Computed values

Q: What does HSE give for Cd substituting for Hg (site 1 of 2) in Hg2GeTe4 (space group I-4) (1 in 10)?
A: The calculated largest gap near EF is 0.935 eV and the calculated occupied-unoccupied gap is 0.935 eV.
Measurements on undoped Hg2GeTe4 (I-4) find a band gap of 0.4 eV (polycrystal, Goldsmid-Sharp estimate from the measured Seebeck maximum).

Q: What does TASK give for LiNaTe(010) (space group Pnma) (9.1 Å thin film)?
A: The CBM depth below vacuum is 0.43 eV.

Task: estimate the GGA-PBEsol result for a neutral Co-on-B antisite defect (CoB) in Co₅Ti₃B₂ (space group P4/mbm) (40-atom cell, chemical potentials of the pure elements) (remark: doubtful).
Answer: energy of formation 1.96 eV

Q: What does r²SCAN give for Cs substituting for Ba in BaCa2Mg (space group C2/m) (1 in 8)?
A: The electronic density of states near the Fermi level (within about 0.4 eV) is 1.061 states/eV per atom.

Task: estimate the HISS result for Cu₁₃Pt₂(100) (space group P1̄) (10.6 Å thin film).
Answer: calculated VBM–CBM gap 0.00 eV

Task: estimate the r²SCAN result for a neutral Hf vacancy in rutile HfO2 (space group P42/mnm) (24-atom cell).
Answer: average outward breathing displacement of the defect's nearest neighbours 0.167 Å and max. displacement of host atoms 0.174 Å

Q: What does MACE-MPA-0+D3(BJ) (machine-learned potential) give for AlPt₂Hf₂Sb (space group I4̄2d)?
A: The heat of formation is -0.94 eV atom⁻¹.

Task: estimate the GGA-PBEsol result for a neutral interstitial H atom (Hᵢ) in PtIr₅Hf₂ (space group Pbam) (32-atom cell, chemical potentials of the pure elements).
Answer: energy of formation -0.04 eV

Q: What does GGA-PBEsol give for NbTa7Mo (space group Imm2)?
A: The K0 is 211 GPa.

Q: What does MN15-L give for a Ge atom occupying a Sb lattice site (GeSb) in Cd₂NaCsSb₂ (space group P3̄m1) (site fraction 1/8)?
A: The electronic density of states near the Fermi level (within about 0.4 eV) is 0.282 states/eV per atom.

Q: What does GGA-PBEsol give for Ni₄Pt₇(100) (space group P1̄) (4.5 Å thin film)?
A: The surface energy is 2.36 J/m^2.

Q: What does GGA-PBEsol give for K substituting for Ba in BaMnAl3 (space group Pm-3m) (1 in 8)?
A: The electronic density of states near the Fermi level (within about 0.4 eV) is 0.443 states/eV per atom.

Task: estimate the r²SCAN+SOC result for a Ti atom occupying a Zr lattice site (TiZr) (site 1 of 2) in Zr₃N₂ (space group C2/m) (site fraction 1/21).
Answer: substitutional energy 0.57 eV

Q: What does r²SCAN give for an Al atom occupying a Fe lattice site (AlFe) (12-fold site) in Fe₂Ge (space group P6̄2m) (site fraction 1/18) (remark: doubtful: the cells may differ in a second way, such as a distortion that only some of them made, so their differences needn't come from the stated change)?
A: The substitutional energy is 0.77 eV.

Task: estimate the r²SCAN result for NbPt (space group P4/mmm).
Answer: cell parameter a 2.804 Å and lattice constant c 4.111 Å

Q: What does PET-OMat-S (machine-learned potential) give for AgAlMo₈Nb₄Ti₂ (space group C2/m)?
A: The V/N is 16.4 Å³ per atom.

Q: What does GGA-PBEsol give for the (100) surface of CsSbF4 (space group C2) (3.8 Å film)?
A: The calculated VBM–CBM gap is 4.31 eV.

Task: estimate the LAK result for BaSbP₂ (space group C2/m) (remark: doubtful: it includes the strain energy of another functional's geometry).
Answer: heat of formation -0.67 eV atom⁻¹

Task: estimate the GAM result for a neutral O vacancy (site 1 of 3) in Sr2MnWO6 (space group P21/c) (40-atom cell, from the pure elements) (remark: not the ground state; doubtful: it includes the strain energy of another functional's geometry).
Answer: energy of formation 5.07 eV

Q: What does PET-OMat-S (machine-learned potential) give for Al₅Co₂Hf (space group I4/mmm) (remark: without LO-TO splitting)?
A: The highest-frequency Γ mode without LO–TO splitting is 377 cm⁻¹.

Q: What does BEEF-vdW give for a Sb atom occupying a Si lattice site (SbSi) (6-fold site) in TaTiSi (space group P31m) (site fraction 1/9) (remark: doubtful: the average over energy may be far from the value at the Fermi level itself, and can even change the other way)?
A: The electronic density of states near the Fermi level (within about 0.4 eV) is 0.803 states/eV per atom.

Task: estimate the DFT-LDA result for a N atom occupying a B lattice site (NB) (site 1 of 3) in YB₄ (yttrium tetraboride) (space group P4/mbm) (site fraction 1/32) (remark: doubtful: it includes the strain energy of another functional's geometry).
Answer: substitutional energy 1.66 eV

Task: estimate the rVV10 result for a neutral S-site vacancy (VS) (site 2 of 3) in Mo₃S₃Se₂Te (space group P3m1) (36-atom cell, chemical potentials of the pure elements).
Answer: energy of formation 3.31 eV

Task: estimate the HSE result for a Cd atom occupying a Pd lattice site (CdPd) (next to 8 Pd and 4 Sn) in SnAgPd₂ (space group P4/mmm) (site fraction 1/16) (remark: doubtful: it includes the strain energy of another functional's geometry).
Answer: substitutional energy 0.47 eV